formula & symmetry & case & experimental value & method & remark & result \\
\hline
B1 lanthanum monoselenide & - & - & resistivity 50 μΩ cm (NaCl type) & DFT-PBEsol & doubtful & resistivity ρ at 300 K 18 uOhm cm \\
Mg2H3F & Imma & - & - & DFT-PBEsol & - & compression modulus 60 GPa \\
zinc blende boron monophosphide & F$\bar{4}$3m & - & band gap 2.1 eV & GW (G0W0 from LDA) & - & calculated band gap 2.1 eV \\
sodium azide & R$\bar{3}$m & - & formation enthalpy 5.1 kcal/mol & MACE-MPA-0+D3(BJ) (machine-learned potential) & - & ΔH$_f$ -0.3 eV atom⁻¹ \\
tetragonal lead titanium oxide & P4mm & -0.8% (001) biaxial strain & - & GW (G0W0 from PBE) & - & calculated smallest valence-to-conduction band gap at the same k-point 4.237 eV \\
RbS$_2$Y & R$\bar{3}$m & - & RbS2Y (R-3m): band gap 4.04 eV (doped, band edge in photoluminescence excitation) & DFT-PBEsol & - & calculated band gap 2.2 eV \\
ordered Cd$_{0.25}$Hg$_{0.75}$S & P$\bar{4}$3m & - & - & DFT-PBEsol & - & compression modulus 61 GPa \\
hexagonal close-packed elemental rubidium & - & - & Rb (Im-3m): volume 87.10 Å³/atom (5 K, diffraction) & DFT-PBEsol & - & mean atomic volume 87 Å³ per atom \\
OsSe2 & Pa-3 & - & - & PET-OMAD-S (machine-learned potential) & - & shear modulus (VRH average) 98.45 GPa; Young's modulus (Voigt–Reuss–Hill average) 244.9 GPa; elastic stiffness coefficient c$_{11}$ 325.1 GPa; elastic stiffness coefficient c$_{12}$ 76.72 GPa; elastic stiffness coefficient c$_{44}$ 84.25 GPa; VRH Poisson's ratio 0.244 \\
ordered Mg$_{0.5}$Zn$_{0.5}$O & P$\bar{4}$m2 & +0.8% (100) biaxial strain & - & DFT-PBEsol & - & unit cell dimension c 4.517 Å; density 4.240 g cm⁻³; average distance from each atom to its closest neighbor 1.974 Å; shortest bond length from Zn to its first coordination sphere 1.983 Å; longest Zn bond length in the first coordination shell 1.986 Å; ε$_{zz}$ (z normal to the (100) plane) -0.780 % \\
antifluorite dirubidium telluride & Fm$\bar{3}$m & - & a = 8.49 Å (powder); Rb2Te (phase not stated): density 3.62 g/cm³ (pycnometric) & DFT-r2SCAN & - & density 3.164 g cm⁻³; average distance from each atom to its closest neighbor 3.706 Å; a-axis length 8.558 Å; average Te-site bond length (8 nearest neighbors) 3.706 Å \\
CdGeN2 & R-3m & - & - & PW91 & - & calculated smallest valence-to-conduction band gap at the same k-point 0.963 eV \\
rock-salt ZrN & Fm-3m & at 10 GPa & ZrN (Fm-3m) at ambient pressure: volume 11.99 Å³/atom (diffraction) & DFT-r2SCAN & - & mean atomic volume 12 Å³ per atom \\
hcp Hf & P63/mmc & -2% biaxial strain in the (0001) plane & unstrained Hf (P63/mmc): volume 22.38 Å³/atom (diffraction) & DFT-PBE & - & mean atomic volume 22 Å³ per atom \\
ordered Mg$_{0.5}$Hg$_{0.5}$S & P$\bar{4}$m2 & - & - & MS2 & - & calculated smallest valence-to-conduction band gap at the same k-point 1.481 eV \\
AlBN$_2$ & R3m & - & - & DFT-PBEsol & - & mean atomic volume 8 Å³ per atom \\